[PBEsol+SOC] Nb4S3Se5 (P3m1, #156): calculated energy band gap = 0.00 eV
[PBEsol] D022 NbAl3 (I4/mmm), -2.4% biaxial strain in the (110) plane: cell volume per atom = 15.0 Å^3/atom
[PBEsol] Ti3Pd5 (P4/mmm, #123): ΔHf = -0.63 eV/atom
[HSEsol] Mo2Ru3Ni (P-6m2, #187): min. optical phonon freq. at Γ (imag. as negative) = 59.53 1/cm
[r2SCAN] YScAl2O6 (R-3): ΔHf = -3.42 eV/atom
[PBEsol] Al3In2P4Sb (P1, #1): calculated energy band gap = 1.39 eV
[vdW-DF3-opt2] WCoPt (Imm2, #44): near-Fermi-level density of states (DOS, window half-width ≈ 0.2 eV) = 0.782 states/eV per atom, mean carrier speed at the Fermi energy = 4.010 10⁵ m/s
[SevenNet-l3i5 (machine-learned potential)] Mg3HgO4 (P-6m2, #187): ΔHf = -1.89 eV/atom
[PBEsol] KNa2As (Immm, #71): cell volume per atom = 24.6 Å^3/atom
[r2SCAN] OsAu5 (Cmmm, #65) (remark: without LO-TO splitting): maximum zone-center phonon frequency (no LO-TO splitting) = 157 1/cm
[PBEsol] Ag3Al (P-6m2, #187): calculated energy band gap = 0.00 eV
[PBEsol] La2PdAl6 (P-3m1): near-Fermi-level density of states (DOS, window half-width ≈ 0.2 eV) = 0.600 states/eV per atom, polycrystalline shear modulus in the Voigt-Reuss-Hill approximation = 38.10 GPa, Hill-averaged Young's modulus = 98.58 GPa, C11 = 126.4 GPa, C12 = 45.89 GPa, C13 = 64.58 GPa
[PBEsol+DMFT] HfVNi2Ge4 (P4mm): calculated energy band gap = 0.00 eV
[r2SCAN] BaSnO3 (C2/m): cell volume per atom = 16.7 Å^3/atom [measured: BaSnO3 (Pm-3m): volume 13.87 Å³/atom (diffraction)]
[SCAN] ZrRuAl2 (F-43m, #216): electron effective mass = 0.27 m_e
[r2SCAN] L10 IrMn, applied [110]–[001] shear of +1.8%: magnetization M = 0.00 μB/atom
[HSE06+BSE] CsKTiF6 (P312, #149), with the lattice vectors of CsKZrF6: ground-state direct-exciton binding energy = 4.260 eV, spectral position of the lowest-energy bright exciton = 4.031 eV, RI at 589 nm (incl. excitons) = 1.501
[SCAN+rVV10] B4P2AsSb (Amm2, #38), external pressure of 10 GPa: cell volume per atom = 12.8 Å^3/atom
[MACE-MPA-0 (machine-learned potential)] InAl3N2As2 (P3m1): polycrystalline shear modulus in the Voigt-Reuss-Hill approximation = 33.16 GPa, Hill-averaged Young's modulus = 88.83 GPa, C11 = 118.8 GPa, C12 = 72.07 GPa, C13 = 67.49 GPa, C33 = 193.0 GPa
[r2SCAN] BeGaAlSe4 (I-4) (remark: without LO-TO splitting): maximum zone-center phonon frequency (no LO-TO splitting) = 478 1/cm
[rMS-RPBEl] titanium digermanide (TiGe2) (I4/mmm, #139): cell volume per atom = 16.1 Å^3/atom [measured: TiGe2 (Fddd): volume 15.97 Å³/atom (diffraction)]
[PBEsol] BaSr4O5 (C2/m, #12): cell volume per atom = 17.7 Å^3/atom
[SCAN0] orthorhombic silver aluminium oxide: calculated energy band gap = 3.37 eV [measured: band gap 2.95 eV (orthorhombic β)]
[SevenNet-0 (machine-learned potential)] Zr2GaC (P6_3/mmc, #194): polycrystalline shear modulus in the Voigt-Reuss-Hill approximation = 42.06 GPa, Hill-averaged Young's modulus = 113.0 GPa, C11 = 171.5 GPa, C12 = 81.14 GPa, C13 = 101.5 GPa, C33 = 174.9 GPa
[r2SCAN] LiCuHgSnS4 (I-4, #82): hole effective mass (harmonic mean over directions) = 0.445 m_e
[PBEsol] magnesium telluride (MgTe) (R3m, #160): min. optical phonon freq. at Γ (imag. as negative) = 33.17 1/cm, lattice thermal conductivity at 300 K, averaged over x, y and z = 7.744 W m⁻¹ K⁻¹, phonon thermal conductivity κph in the plane normal to c at 300 K = 7.765 W m⁻¹ K⁻¹, κL along the c axis at 300 K = 7.703 W m⁻¹ K⁻¹, direction-averaged lattice contribution to the thermal conductivity at 300 K with every element isotopically pure = 7.949 W m⁻¹ K⁻¹
[PBEsol] TaNi2Al (Fm-3m, #225): density ρ = 10.42 g/cc, mean nearest-neighbor separation = 2.563 Å, unit-cell parameter a = 5.920 Å, average of the 8 shortest interatomic distances from the Al site = 2.563 Å [measured: a = 5.949 Å (Cu2MnAl type)]
[SCAN+rVV10] chalcopyrite CGSe (I-42d, #122) (remark: doubtful: it includes the strain energy of another functional's geometry): ΔHf = -0.50 eV/atom [measured: formation enthalpy -316.6 kJ/mol]
[HSE06] In2B3P4As (R3m): near-Fermi-level density of states (DOS, window half-width ≈ 0.2 eV) = 0.153 states/eV per atom
[PBEsol] Pt7Ag (Fm-3m, #225): calculated energy band gap = 0.00 eV
[HSE06] Ta2VSi2 (P4/mbm, #127): near-Fermi-level density of states (DOS, window half-width ≈ 0.2 eV) = 0.438 states/eV per atom
[PET-OMAD-S (machine-learned potential)] MgZnO2 (Cmmm, #65), biaxially strained by -1.5% in the (001) plane: E(ε) − E(0) = 2.069 meV/atom, mean in-plane stress (negative in compression) = -1.741 GPa